Calculated properties

We ran rev-vdW-DF2 on C15 ZrFe2 and found that its isotropic shear modulus is 68.2 GPa, its isotropic Young's modulus is 180 GPa, its aggregate Poisson's ratio is 0.316, its elastic stiffness c11 is 233 GPa, its elastic stiffness c12 is 128 GPa and its elastic stiffness c13 is 128 GPa. In experiments on ZrFe2 (Fd-3m), the shear modulus is 73.9 GPa (polycrystal, sound velocities), the Young's modulus is 186 GPa (polycrystal, sound velocities) and the Poisson's ratio is 0.26 (polycrystal, derived from the sound-velocity E and G of Okada et al.).
We ran revPBE on hexagonal HfB2 and found that its isotropic shear modulus is 234 GPa, its isotropic Young's modulus is 531 GPa, its aggregate Poisson's ratio is 0.134, its elastic stiffness c11 is 580 GPa, its elastic stiffness c12 is 64.4 GPa and its elastic stiffness c13 is 117 GPa. When HfB2 (P6/mmm) is measured, the shear modulus is 228 GPa, the Young's modulus is 500 GPa (polycrystal) and the Poisson's ratio is 0.12 (AlB2 type).
When orthorhombic Ca2 Cu1 O3 (space group No. 71) is calculated with vdW-DF2, the isotropic shear modulus is 56.0 GPa, the isotropic Young's modulus is 143 GPa, the aggregate Poisson's ratio is 0.274, the elastic stiffness c11 is 170 GPa, the elastic stiffness c12 is 27.8 GPa and the elastic stiffness c13 is 41.2 GPa.
We ran rev-vdW-DF2 on hexagonal close-packed Re and found that its isotropic shear modulus is 179 GPa, its isotropic Young's modulus is 464 GPa, its aggregate Poisson's ratio is 0.295, its elastic stiffness c11 is 629 GPa, its elastic stiffness c12 is 276 GPa and its elastic stiffness c13 is 225 GPa. In the lab, it shows a shear modulus of 178 GPa (hexagonal), a Young's modulus of 482.7 GPa, a Poisson's ratio of 0.26 (hexagonal, polycrystal, derived from measured elastic moduli), a C11 of 618.2 GPa (hexagonal, single crystal, 298 K), a C12 of 270 GPa (single crystal, 300 K) and a C13 of 195.9 GPa (hexagonal, single crystal, 293 K, ultrasonic).
When corundum-type Ti2O3 is calculated with PBE+D3, the isotropic shear modulus is 88.0 GPa, the isotropic Young's modulus is 234 GPa, the aggregate Poisson's ratio is 0.327, the elastic stiffness c11 is 343 GPa, the elastic stiffness c12 is 170 GPa and the elastic stiffness c13 is 169 GPa. Experiment gives it a shear modulus of 94.5 GPa and a Poisson's ratio of 0.303 (α-Al2O3 type, 300 K, Hill average of single-crystal constants, ultrasonic pulse).
When zinc blende InAs (space group No. 216) is calculated with HSE06, the isotropic shear modulus is 29.9 GPa, the isotropic Young's modulus is 76.4 GPa, the aggregate Poisson's ratio is 0.279, the elastic stiffness c11 is 83.9 GPa, the elastic stiffness c12 is 44.4 GPa and the elastic stiffness c13 is 44.4 GPa. As measured, InAs (F-43m) has a shear modulus of 31.4 GPa (zincblende, isotropic polycrystal average), a Young's modulus of 76 GPa (polycrystal), a Poisson's ratio of 0.3, a C11 of 83.4 GPa (cubic, single crystal, 298 K) and a C12 of 45 GPa.
When dhcp La is calculated with PBE+D3, the isotropic shear modulus is 18.4 GPa, the isotropic Young's modulus is 44.7 GPa, the aggregate Poisson's ratio is 0.218, the elastic stiffness c11 is 53.9 GPa, the elastic stiffness c12 is 18.3 GPa and the elastic stiffness c13 is 8.7 GPa. Measurements on it find a shear modulus of 14.9 GPa (dhcp), a Young's modulus of 38.4 GPa (low reliability) and a Poisson's ratio of 0.29 (polycrystal, 298 K).
When gamma′-Ni3Al (space group No. 221) is calculated with AM05, the isotropic shear modulus is 97.6 GPa, the isotropic Young's modulus is 253 GPa, the aggregate Poisson's ratio is 0.296, the elastic stiffness c11 is 276 GPa, the elastic stiffness c12 is 172 GPa and the elastic stiffness c13 is 172 GPa. In experiments on Ni3Al (Pm-3m), the shear modulus is 77.3 GPa (L1_2), the Young's modulus is 201 GPa (γ', polycrystalline average), the Poisson's ratio is 0.305 (polycrystal, 298 K), the C11 is 223 GPa (single crystal, 300 K) and the C12 is 148 GPa (quoted from Yoo).
We ran BLYP on IrAs3 (space group Im-3) and found that its isotropic shear modulus is 76.4 GPa, its isotropic Young's modulus is 185 GPa, its aggregate Poisson's ratio is 0.211, its elastic stiffness c11 is 216 GPa, its elastic stiffness c12 is 52.2 GPa and its elastic stiffness c13 is 52.2 GPa.
We ran LDA on rock salt YbS (space group No. 225) and found that its isotropic shear modulus is 62.6 GPa, its isotropic Young's modulus is 149 GPa, its aggregate Poisson's ratio is 0.191, its elastic stiffness c11 is 221 GPa, its elastic stiffness c12 is 10.3 GPa and its elastic stiffness c13 is 10.3 GPa.
We ran vdW-DF3-opt2 on cubic Hf3N4 and found that its isotropic shear modulus is 145 GPa, its isotropic Young's modulus is 364 GPa, its aggregate Poisson's ratio is 0.258, its elastic stiffness c11 is 458 GPa, its elastic stiffness c12 is 147 GPa and its elastic stiffness c13 is 147 GPa.
When corundum-type V2O3 (space group No. 167) is calculated with r²SCAN0, the isotropic shear modulus is 104 GPa, the isotropic Young's modulus is 272 GPa, the aggregate Poisson's ratio is 0.310, the elastic stiffness c11 is 380 GPa, the elastic stiffness c12 is 170 GPa and the elastic stiffness c13 is 172 GPa. Experimentally, it has a shear modulus of 81.2 GPa (α-Al2O3 type (trigonal), single crystal, 298 K, Hill average, ultrasonic pulse), a Poisson's ratio of 0.294 (α-Al2O3 type (trigonal), single crystal, 298 K, Hill average, ultrasonic pulse), a C11 of 265 GPa (high-temperature metallic phase, 298 K), a C12 of 71.5 GPa (high-temperature metallic phase, 298 K) and a C13 of 148 GPa (trigonal, single crystal, 293 K, ultrasonic).
When beta-Mo2N is calculated with r²SCANh, the isotropic shear modulus is 97.0 GPa, the isotropic Young's modulus is 265 GPa, the aggregate Poisson's ratio is 0.367, the elastic stiffness c11 is 584 GPa, the elastic stiffness c12 is 162 GPa and the elastic stiffness c13 is 270 GPa. When Mo2N (fcc, Fm-3m) is measured, the Young's modulus is 401 GPa (film, nanoindentation).
When alpha-Sr3(PO4)2 (space group No. 166) is calculated with RPBE, the isotropic shear modulus is 24.7 GPa, the isotropic Young's modulus is 65.7 GPa, the aggregate Poisson's ratio is 0.330, the elastic stiffness c11 is 109 GPa, the elastic stiffness c12 is 55.4 GPa and the elastic stiffness c13 is 31.7 GPa.
When tetragonal Bi1 Cu1 O1 Se1 (space group No. 129) is calculated with MS2, the isotropic shear modulus is 35.3 GPa, the isotropic Young's modulus is 93.4 GPa, the aggregate Poisson's ratio is 0.323, the elastic stiffness c11 is 155 GPa, the elastic stiffness c12 is 70.5 GPa and the elastic stiffness c13 is 65.0 GPa. Experimentally, Bi1 Cu1 O1 Se1 (P4/nmm) has a Young's modulus of 78.8 GPa (powder, 300 K) and a Poisson's ratio of 0.25.
We ran B3LYP on MgCu2-type LaAl2 and found that its isotropic shear modulus is 39.8 GPa, its isotropic Young's modulus is 98.8 GPa, its aggregate Poisson's ratio is 0.241, its elastic stiffness c11 is 133 GPa, its elastic stiffness c12 is 28.8 GPa and its elastic stiffness c13 is 28.8 GPa. In the lab, it shows a C11 of 144 GPa.